First-principles data

When FeNb2O6 (Pbcn) is measured, the volume is 11.47 Å³/atom (diffraction).
Task: estimate the DFT (r2SCAN) result for FeNb2O6 in P42/mnm.
Answer: V/N 11.5 Å³/atom

Q: What does hybrid DFT (HSE06) give for Pt2Zn4InSi in P-6m2 (on the lattice of Pt2Zn4AlSi)?
A: The mean density of states in a window of roughly ±0.2 eV centred on EF is 0.125 states/eV per atom.

Task: estimate the rVV10 result for C10H8 in P21/c (remark: without LO-TO splitting).
Answer: highest-frequency Γ mode without LO–TO splitting 3109 cm-1

Task: estimate the hybrid DFT (HSE06) result for Nb2Pt2S6TeSe in Cm.
Answer: calculated band gap Eg 0.00 eV

Task: estimate the DFT (LDA) result for MnSnGe in I4mm (90° magnetic spiral).
Answer: mean density of states in a window of roughly ±0.4 eV centred on EF 0.799 states/eV per atom and largest on-site spin moment 1.175 μ_B

Task: estimate the hybrid DFT (HSE06) result for Sr2Cu2O5 in Pbam (+1.2% [100] uniaxial strain).
Answer: V/N 12.4 Å³/atom

Task: estimate the DFT (r2SCAN) result for Au7Ag2In2 in C2/m.
Answer: mean density of states in a window of roughly ±0.4 eV centred on EF 0.279 states/eV per atom

Task: estimate the DFT (PBEsol) result for Hf6GeAs2 in P-62m (P-62m order with 50% unlike pairs).
Answer: V/N 18.7 Å³/atom

Task: estimate the DFT (LDA) result for AlGaNb2O8 in Cm (remark: doubtful: it includes the strain energy of another functional's geometry).
Answer: formation energy from the elements -3.00 eV per atom

Task: estimate the DFT (PBEsol) result for RhTi4Al5 in P4/mmm.
Answer: compression modulus 130 GPa

Q: What does hybrid DFT (HSE06) give for ordered Mg0.25Cd0.75Te in Pc?
A: The density ρ is 5.186 g/cm^3, the ⟨dNN⟩ is 2.818 angstrom, the lattice parameter a is 8.005 angstrom, the lattice parameter b is 9.240 angstrom, the c-axis lattice parameter is 8.010 angstrom and the angle between the a and c axes of the conventional cell is 109.5 °.

Task: estimate the hybrid DFT (HSE06) result for Pt5GeP in P4/mmm.
Answer: mean density of states in a window of roughly ±0.2 eV centred on EF 0.302 states/eV per atom

Q: What does HSE06+D3 give for C4Br4S3 in P-1 (biaxially strained by -1.5% in the (010) plane)?
A: The calculated smallest valence-to-conduction band gap at the same k-point is 2.736 eV.

Q: What does GAM give for Ru2CuAl4 in R-3m?
A: The V/N is 13.9 Å³/atom.

Q: What does hybrid DFT (HSE06) give for Au2Pb5 in R-3m (at 0.5 GPa)?
A: The calculated band gap Eg is 0.00 eV.

Task: estimate the HSE06+D3(BJ) result for VBr3 in C2/m (antiferromagnetic order between adjacent (100) planes).
Answer: calculated band gap Eg 2.35 eV

Task: estimate the hybrid DFT (HSE06) result for Ca6HfS8 in Fm-3m.
Answer: lattice parameter a 11.31 angstrom, density ρ 3.099 g/cm^3, ⟨dNN⟩ 2.707 angstrom, minimum distance from S to its nearest neighbors 2.570 angstrom and longest S bond length in the first coordination shell 2.840 angstrom

Task: estimate the DFT (r2SCAN) result for LaCu in P63/mmc.
Answer: C33 11.13 GPa, C44 7.54 GPa, Poisson's ratio (Hill) 0.331, polycrystalline longitudinal sound velocity 2.218 km s⁻¹, transverse elastic wave velocity in the polycrystal 1.114 km s⁻¹ and θD^el 125.3 K

Q: What does BEEF-vdW give for Lu2TaN3O in Immm?
A: The average electron effective mass is 0.24 m_0.

Task: estimate the GAM result for Cd6Be2Se5Te3 in P3m1.
Answer: V/N 30.6 Å³/atom

Task: estimate the hybrid DFT (HSE06) result for BeAl2SiN4 in I-42m.
Answer: C33 361.6 GPa, C44 210.6 GPa, Poisson's ratio (Hill) 0.227, polycrystalline longitudinal sound velocity 11.36 km s⁻¹, transverse elastic wave velocity in the polycrystal 6.753 km s⁻¹ and θD^el 1057 K

Q: What does DFT (PBEsol) give for CrAg3 in I4/mmm?
A: The net spin moment is 1.05 μB/atom.

Task: estimate the PET-MAD-S 1.6 (machine-learned potential) result for NaZnP in P-6m2.
Answer: formation energy from the elements -0.53 eV per atom

Task: estimate the DFT (LDA) result for CaLiP in P63/mmc.
Answer: harmonic mean of the directional hole effective masses 0.244 m_0

Task: estimate the DFT (LDA) result for RuCo2Ni2Si10 in R3m.
Answer: V/N 12.9 Å³/atom

Q: What does hybrid DFT (HSE06) give for LaInGa in P63/mmc?
A: The mean density of states in a window of roughly ±0.2 eV centred on EF is 0.393 states/eV per atom.

Task: estimate the DFT (PBEsol) result for Cr4Fe3Ni in P-4m2 (remark: doubtful).
Answer: formation energy from the elements 0.08 eV per atom

Task: estimate the DFT (r2SCAN) result for HfTi5Sn4 in P4/m.
Answer: mean density of states in a window of roughly ±0.2 eV centred on EF 0.810 states/eV per atom

Task: estimate the DFT (r2SCAN) result for Fe7Ni2 in P-3m1 (+1.2% biaxial strain in the (0001) plane).
Answer: V/N 11.8 Å³/atom

Task: estimate the DFT (r2SCAN) result for Ga6AlPSb6 in Imm2.
Answer: lattice parameter a 4.269 angstrom, lattice parameter b 29.92 angstrom, c-axis lattice parameter 6.027 angstrom, density ρ 5.207 g/cm^3 and ⟨dNN⟩ 2.572 angstrom

Q: What does PET-OMat-S (machine-learned potential) give for W2MnRu3 in P4/mmm (remark: not the ground state)?
A: The VRH shear modulus G is 97.96 GPa, the Hill Young's modulus EH is 255.7 GPa, the C11 is 373.7 GPa, the C12 is 72.35 GPa, the C13 is 198.8 GPa and the C33 is 291.1 GPa.

Q: What does rVV10 give for V2ReS6 in Cm?
A: The mean density of states in a window of roughly ±0.2 eV centred on EF is 0.467 states/eV per atom.